Simulation summary

r²SCAN run on (110) tetragonal ordered Hf1.5Zr0.5Pd surface [P4mm, no. 99], d_slab = 6.9 Å finished: D(E) averaged from about 0.2 eV below to about 0.2 eV above E_F = 1.033 states/eV per atom
HSE06 run on monoclinic VBa2O4 [P21/c, no. 14], substitutional Br impurity at the O site (Br_O) (site 4 of 4), substitution level 1/16 finished: a-axis lattice constant = 6.193 Å, lattice constant b = 7.673 Å, c-axis length = 12.21 Å, mean shortest interatomic distance from the doping site = 2.733 Å, volumetric strain based on volume per atom = 7.568 %
r2SCAN+SOC run on CaAu2Zn5 [Immm], (100) surface, 9.5 Å film finished: D(E) averaged from about 0.2 eV below to about 0.2 eV above E_F = 0.406 states/eV per atom
HSE06 run on (110) tetragonal ZnAgAuPt surface [P4mm, no. 99], d_slab = 6.1 Å (remark: doubtful: it includes the strain energy of another functional's geometry) finished: surface energy per unit area = 1.2 J m-2
SevenNet-0 (machine-learned potential) run on monoclinic Os2Mn8SiGe [C2/m, no. 12] finished: G_Hill = 59.69 GPa, aggregate Young's modulus Y (VRH) = 165.5 GPa, maximum zone-centre vibrational frequency of the computational cell = 306.9 1/cm, polycrystalline Poisson's ratio ν (Hill average) = 0.386, v_L (polycrystal) = 5.479 km/s, transverse sound velocity v_t of the polycrystalline aggregate = 2.358 km/s
r²SCAN run on monoclinic Pt4MoHfSi6 [Pm, no. 6], neutral Pt monovacancy (V_Pt) (site 1 of 4), supercell size: 24 atoms finished: D(E) averaged from about 0.4 eV below to about 0.4 eV above E_F = 0.279 states/eV per atom
r²SCAN run on (10-10) trigonal Pd2LaMgGe2 surface [P-3m1, no. 164], d_slab = 15.0 Å finished: D(E) averaged from about 0.2 eV below to about 0.2 eV above E_F = 0.524 states/eV per atom
PET-OMAD-S (machine-learned potential) run on trigonal In2Pd2Sc [P-3m1, no. 164] finished: G_Hill = 42.14 GPa, aggregate Young's modulus Y (VRH) = 111.2 GPa, elastic modulus C11 = 151.3 GPa, elastic modulus C12 = 76.75 GPa, elastic modulus C13 = 64.58 GPa, elastic modulus C33 = 221.8 GPa
PBEsol run on orthorhombic La2BaTe4 [Cmcm, no. 63], substitutional Bi impurity at the Te site (Bi_Te) (next to 2 Ba and 2 La), substitution level 1/16 finished: calculated HOMO-LUMO gap = 0.106 eV
r²SCAN run on monoclinic Pb3BiRu2 [C2/m, no. 12] finished: mean Bi–neighbor distance (6 nearest neighbors) = 3.099 Å, mean Pb–neighbor distance (6 nearest neighbors) = 3.104 Å
PBEsol run on (100) monoclinic W2TaZrC4 surface [P21/m, no. 11], d_slab = 11.9 Å finished: surface energy per unit area = 3.4 J m-2
r2SCAN+SOC run on (010) orthorhombic RuNbP surface [Pnma, no. 62], d_slab = 7.4 Å finished: work function φ = 4.4 eV
PBEsol run on trigonal Al2GaN3 [P31m, no. 157], neutral Al monovacancy (V_Al) (site 2 of 2), supercell size: 36 atoms finished: maximum local spin moment = 0.436 μ_B
r2SCAN+rVV10 run on ScTaFe4 [F-43m], neutral N interstitial, 24-atom cell, from the pure elements (remark: doubtful: it includes the strain energy of another functional's geometry) finished: defect formation enthalpy ΔH_f = -0.4 eV
HSE06 run on triclinic LuLiSeS [P1, no. 1] finished: V/N = 21 Å3/atom
PET-OMAD-S (machine-learned potential) run on monoclinic Ag5Te2S [C2/c, no. 15] finished: θ_D from elastic constants = 128.0 K
r2SCAN+SOC run on monoclinic Ga3In3As4Sb2 [Pm, no. 6] finished: calculated HOMO-LUMO gap = 0.021 eV
LDA run on InSbSe3, substitutional Hg impurity at the In site (Hg_In) in a sheet, substitution level 1/4 (remark: doubtful: it includes the strain energy of another functional's geometry) finished: substitutional energy = 1.2 eV
vdW-DF-cx run on orthorhombic CuNiLaCa [Amm2, no. 38] finished: D(E) averaged from about 0.2 eV below to about 0.2 eV above E_F = 0.764 states/eV per atom, average Fermi velocity = 3.402 10⁵ m/s
r²SCAN run on Ba2MgAu4Ge3 [C222], In substituting for Ge (5-fold site), 1 in 9 finished: a-axis lattice constant = 6.579 Å, lattice constant b = 6.558 Å, c-axis length = 10.85 Å, mean dopant–neighbour distance over the 5 closest atoms = 2.835 Å, volumetric strain based on volume per atom = 1.316 %
TASK run on tetragonal Np2Se5 [P42/nmc, no. 137] (remark: doubtful: the k-mesh, or the interpolation on it, may be too coarse) finished: maximum local spin moment = 3.687 μ_B
PBEsol run on monoclinic Al3Ni3PtCo [Pm, no. 6], neutral Al-on-Ni antisite defect (Al_Ni) (site 2 of 3), 24-atom supercell, referenced to the pure elements finished: defect formation enthalpy ΔH_f = 0.2 eV
r2SCAN+SOC run on monoclinic Pd3SrP [C2/m, no. 12], substitutional Au impurity at the Pd site (Au_Pd) (12-fold site), substitution level 1/18 (remark: doubtful: it includes the strain energy of another functional's geometry) finished: substitutional energy = 0.4 eV
HSEsol run on Rh3Mg2Ga [P4/mmm] finished: calculated bandgap energy = 0.0 eV
MS-PBEl run on rhombohedral YLaSeS [R3m, no. 160], neutral S monovacancy (V_S), 28-atom supercell, referenced to the pure elements (remark: doubtful: it includes the strain energy of another functional's geometry) finished: defect formation enthalpy ΔH_f = 4.5 eV
r2SCAN+rVV10 run on orthorhombic Na2KP [Pmmn, no. 59] finished: calculated width of the largest electronic gap close to E_F = 0.676 eV, calculated HOMO-LUMO gap = 0.676 eV
r²SCAN run on tetragonal UPS [P4/nmm, no. 129] finished: magnetization M = 0.8 μB/atom [lab value: saturation moment per atom 0.3467 μB (5 K, spontaneous moment from easy-axis magnetisation)]
HSE06 run on (10-10) trigonal Pd2IrTe6 surface [P-31m, no. 162], d_slab = 18.5 Å (remark: doubtful: it includes the strain energy of another functional's geometry) finished: surface energy per unit area = 0.6 J m-2
PBEsol run on infinite-layer CuSrO2 [P4/mmm, no. 123], substitutional Sn impurity at the Cu site (Sn_Cu), substitution level 1/8 (remark: doubtful) finished: substitutional energy = -1.2 eV
HSE06 run on TiRh2Sn [I4/mmm], neutral Sn vacancy, 32-atom cell (remark: doubtful: the average over energy may be far from the value at the Fermi level itself, and can even change the other way) finished: D(E) averaged from about 0.4 eV below to about 0.4 eV above E_F = 0.306 states/eV per atom
sX-LDA run on InGaPSb [Pmm2], (100) surface, 14.7 Å film finished: calculated bandgap energy = 0.5 eV
r2SCAN+rVV10 run on TaNb2Mo2Si10 [Fmmm], neutral Nb vacancy, 45-atom cell, from the pure elements finished: defect formation enthalpy ΔH_f = 4.7 eV